DFT results

Formula & Symmetry & Case & Theory & Result & experiment \\
\hline
HoPO4 & I41/amd & - & r2SCAN+rVV10 & elastic constant C33 398 GPa; elastic constant C44 83.1 GPa; elastic constant C66 18.8 GPa & - \\
LiEuPSe4 & Ama2 & on the r2SCAN+rVV10 structure & LC-ωPBE & calculated band gap 6.3 eV & optical gap = 2.0 eV (at an unstated temperature) \\